First-principles data

* Mg<sub>2</sub>SrBa<sub>3</sub>Si<sub>4</sub>O<sub>14</sub> in Cm, +1% uniaxial strain along [010]: HSE06 average volume per atom 15.0 Å^3/atom
* rubidium thallium silver telluride RbTlAg<sub>2</sub>Te<sub>2</sub> in P-3m1: TASK hole effective mass (harmonic mean over directions) 0.402 mₑ
* C10H10AuN2S8 in No. 2: PET-OMAD-S+D3(BJ) (machine-learned potential) average volume per atom 12.0 Å^3/atom [experimental value: volume 13.30 Å³/atom (150 K, diffraction)]
* perovskite KNiF3 in Pm-3m, +1.5% biaxial strain in the (001) plane: PBEsol electron band mass 2.28 mₑ
* Ti<sub>4</sub>FeAu<sub>3</sub> intermetallic in P4/mmm: PBEsol+DMFT largest lasting magnetic moment of any d shell in the paramagnetic regime 0.479 μ_B, largest instantaneous d-shell magnetic moment 1.736 μ_B, quasiparticle mass enhancement 1.384
* Ta<sub>2</sub>Sn intermetallic in I4/mmm: r²SCAN+SOC near-Fermi-level density of states (DOS, window half-width ≈ 0.2 eV) 0.390 states/eV per atom, average Fermi velocity 5.108 10⁵ m/s
* Ru2P2SeS in P-1, P-1 order with 64% unlike pairs: r²SCAN energy measured from that of the P-1 ordering with an unlike-pair fraction of 36% 2.625 meV per atom
* titanium tantalum germanide Ti<sub>2</sub>TaGe<sub>3</sub> in Cmmm: r²SCAN crystallographic density D<sub>x</sub> 8.437 g/cm3, mean nearest-neighbour distance 2.612 angstrom, a-axis lattice constant 4.727 angstrom, b-axis lattice constant 10.99 angstrom, lattice parameter c 3.747 angstrom, average distance from the Ge site to its 12 nearest neighbors 2.876 angstrom
* InLaOSe<sub>2</sub> in P4/nmm: r²SCAN ΔH<sub>f</sub> -2.07 eV per atom
* HgTe in F-43m, -1% biaxial strain in the (110) plane: r²SCAN average volume per atom 35.2 Å^3/atom [experimental value: unstrained HgTe (F-43m): volume 33.70 Å³/atom (diffraction)]
* C<sub>18</sub>H<sub>8</sub>B<sub>2</sub>N<sub>4</sub>O<sub>4</sub> in P-1, at 2 GPa: HSE06+D3(BJ) average volume per atom 10.0 Å^3/atom [experimental value: C18H8B2N4O4 (P-1) at ambient pressure: volume 11.64 Å³/atom (173 K, diffraction)]
* HfMo2TiO8 in P2/m: LDA (remark: doubtful: it includes the strain energy of another functional's geometry) ΔH<sub>f</sub> -2.87 eV per atom